Computed values

* Na3TeH (Pm-3m), Sb replacing Te, 1 in every 8 substituted: HSE06 (remark: doubtful: the k-mesh, or the interpolation on it, may be too coarse) calculated largest spacing between adjacent energy levels near the Fermi level 1.872 eV, highest spin moment of any atom 0.430 μ_B
* 2H-BaNiO3 (P63/mmc), Br substituting for O, 2.78% Br: GW (G₀W₀@r2SCAN) (remark: doubtful) calculated largest spacing between adjacent energy levels near the Fermi level 1.195 eV
* Rb2LiCoCl6 (rubidium lithium cobalt chloride) (P-3m1), neutral vacancy on the Cl sublattice, 30-atom supercell: HSE06 (remark: doubtful) calculated largest spacing between adjacent energy levels near the Fermi level 1.331 eV
* SrSc2O4 (strontium scandium oxide) (Cmcm): HSE06 calculated largest spacing between adjacent energy levels near the Fermi level 4.490 eV, calculated energy of the lowest unoccupied state relative to the highest occupied state 4.490 eV
* Rb2LiAlH6 (rubidium lithium aluminum hydride) (Fm-3m), Cs replacing Rb, 1 in every 8 substituted: HSE06 calculated largest spacing between adjacent energy levels near the Fermi level 3.279 eV, calculated energy of the lowest unoccupied state relative to the highest occupied state 3.279 eV
* Cu2SiS3 (Cmc21), Ag replacing Cu, 1 in every 12 substituted: CAM-B3LYP calculated largest spacing between adjacent energy levels near the Fermi level 5.595 eV, calculated energy of the lowest unoccupied state relative to the highest occupied state 5.595 eV [measured: undoped Cu2SiS3 (Cc): band gap 2.56 eV (powder)]
* Cu2AgPS4 (Pmn21), Hf replacing Cu, 25% Hf-doped: LDA calculated largest spacing between adjacent energy levels near the Fermi level 0.711 eV, calculated energy of the lowest unoccupied state relative to the highest occupied state 0.000 eV
* CsLaCdTe3 (cesium lanthanum cadmium telluride) (Cmcm), neutral vacancy on the La sublattice, 36-atom supercell: B1WC (remark: doubtful) calculated largest spacing between adjacent energy levels near the Fermi level 0.670 eV
* Na2AgP (sodium silver phosphide) (Cmcm), Ca replacing Na, 1 in every 16 substituted: PBEsol+D3(BJ) calculated largest spacing between adjacent energy levels near the Fermi level 0.696 eV, calculated energy of the lowest unoccupied state relative to the highest occupied state 0.000 eV
* CdAg2SiSe2Te2 (C2): N12 calculated largest spacing between adjacent energy levels near the Fermi level 0.431 eV, calculated energy of the lowest unoccupied state relative to the highest occupied state 0.431 eV
* In3AlSb4 (R3m): HSE06 calculated largest spacing between adjacent energy levels near the Fermi level 0.661 eV, calculated energy of the lowest unoccupied state relative to the highest occupied state 0.661 eV
* Ca4PdN2 (calcium palladium nitride) (Cmcm), Sr replacing Ca (4-fold site), 1 in every 16 substituted: PBEsol calculated largest spacing between adjacent energy levels near the Fermi level 0.607 eV, calculated energy of the lowest unoccupied state relative to the highest occupied state 0.607 eV
* Rb3NiF7 (rubidium nickel fluoride) (P4/mbm), neutral vacancy on the Rb sublattice (10-fold site), 44-atom supercell: HSE12s calculated largest spacing between adjacent energy levels near the Fermi level 3.166 eV, calculated energy of the lowest unoccupied state relative to the highest occupied state 0.046 eV, total magnetic moment per cell 0.944 μ_B, highest spin moment of any atom 0.477 μ_B
* KAsS3 (P1): PBEsol0 calculated largest spacing between adjacent energy levels near the Fermi level 3.519 eV, calculated energy of the lowest unoccupied state relative to the highest occupied state 3.519 eV
* Ge8S3Se4Te (Pm), neutral vacancy on the S sublattice (site 3 of 3), 32-atom supercell: HSE06 calculated largest spacing between adjacent energy levels near the Fermi level 1.089 eV, calculated energy of the lowest unoccupied state relative to the highest occupied state 1.089 eV
* Al4GaP2As3 (R3m): HSE06 calculated largest spacing between adjacent energy levels near the Fermi level 1.886 eV, calculated energy of the lowest unoccupied state relative to the highest occupied state 1.886 eV
* tetragonal InAgS2, W replacing In, 1 in every 8 substituted: r2SCANh (remark: doubtful: the moment doesn't fit the electron count, so bands are partly filled on this k-mesh) calculated largest spacing between adjacent energy levels near the Fermi level 0.749 eV, calculated energy of the lowest unoccupied state relative to the highest occupied state 0.000 eV, total magnetic moment per cell 1.25 μ_B, highest spin moment of any atom 0.853 μ_B [measured: undoped InAgS2 (chalcopyrite, I-42d): band gap 1.87 eV (300 K)]
* Li2H2Zn2C2SeO7 (Cm), distant dopant pair: HSE12 calculated largest spacing between adjacent energy levels near the Fermi level 4.602 eV, calculated energy of the lowest unoccupied state relative to the highest occupied state 4.602 eV
* W2SSeTe2 (P3m1), neutral vacancy on the Se sublattice, 24-atom supercell: evGW0@r2SCAN calculated largest spacing between adjacent energy levels near the Fermi level 0.811 eV, calculated energy of the lowest unoccupied state relative to the highest occupied state 0.811 eV
* wolframite-type MgWO4 (P2/c), V substituting for Mg, 1 in 4: HSE06 calculated largest spacing between adjacent energy levels near the Fermi level 3.003 eV, calculated energy of the lowest unoccupied state relative to the highest occupied state 1.433 eV, total magnetic moment per cell 3 μ_B, highest spin moment of any atom 2.508 μ_B [measured: undoped MgWO4 (P2/c): band gap 4.95 eV (77 K, excitation threshold of thermally stimulated luminescence)]
* Ca2Al2O5 (Ima2), Mo substituting for Al (6-fold site), 1 in 8: HSE06 calculated largest spacing between adjacent energy levels near the Fermi level 2.889 eV, calculated energy of the lowest unoccupied state relative to the highest occupied state 2.889 eV, total magnetic moment per cell 3 μ_B
* AlGaAsSb (Cm), Mg replacing Ga (site 1 of 3), 1 in every 9 substituted: HSE06 (remark: doubtful: the k-mesh, or the interpolation on it, may be too coarse) calculated largest spacing between adjacent energy levels near the Fermi level 1.131 eV
* Sc6IrO12 (scandium iridium oxide) (R-3), neutral interstitial H atom, 38-atom supercell: OFR2 calculated largest spacing between adjacent energy levels near the Fermi level 2.241 eV, calculated energy of the lowest unoccupied state relative to the highest occupied state 0.058 eV
* trigonal silver fulminate (AgNCO) (R-3), Si substituting for C, 1 in 6: HSE06 calculated largest spacing between adjacent energy levels near the Fermi level 2.400 eV, calculated energy of the lowest unoccupied state relative to the highest occupied state 2.400 eV
* Cs3As2Cl9 (P-3m1): MVS calculated largest spacing between adjacent energy levels near the Fermi level 3.143 eV, calculated energy of the lowest unoccupied state relative to the highest occupied state 3.143 eV
* ZnB2C8N8, neutral vacancy on the C sublattice (site 2 of 2) in a sheet, 19-atom supercell: r²SCAN calculated largest spacing between adjacent energy levels near the Fermi level 3.667 eV, calculated energy of the lowest unoccupied state relative to the highest occupied state 3.667 eV
* CuBaK2N6O12 (Fmmm), neutral vacancy on the K sublattice, 44-atom supercell: HSE06 (remark: doubtful) calculated largest spacing between adjacent energy levels near the Fermi level 1.694 eV
* Y2Sc3GaN6 (yttrium scandium gallium nitride) (C2/m): HSE06 calculated largest spacing between adjacent energy levels near the Fermi level 1.356 eV, calculated energy of the lowest unoccupied state relative to the highest occupied state 1.356 eV
* YScInN3 (yttrium scandium indium nitride) (Imm2), neutral Sc antisite on the Y site, 30-atom supercell: PBEsol calculated largest spacing between adjacent energy levels near the Fermi level 1.132 eV, calculated energy of the lowest unoccupied state relative to the highest occupied state 1.132 eV
* GdAlO3 perovskite (Pnma), Dy substituting for Gd, 25% Dy: HSE06 (remark: doubtful) calculated largest spacing between adjacent energy levels near the Fermi level 6.120 eV [measured: undoped GdAlO3 (Pnma): optical gap 7.08 eV (host exciton energy)]
* GaPSe4 (P-1): HISS calculated largest spacing between adjacent energy levels near the Fermi level 2.103 eV, calculated energy of the lowest unoccupied state relative to the highest occupied state 2.103 eV
* Sb6S2Te7 (C2/m), I substituting for Te (site 2 of 4), 1 in 21: PBEsol+D3(BJ) (remark: doubtful: the cells may differ in a second way, such as a distortion that only some of them made, so their differences needn't come from the stated change) calculated largest spacing between adjacent energy levels near the Fermi level 0.316 eV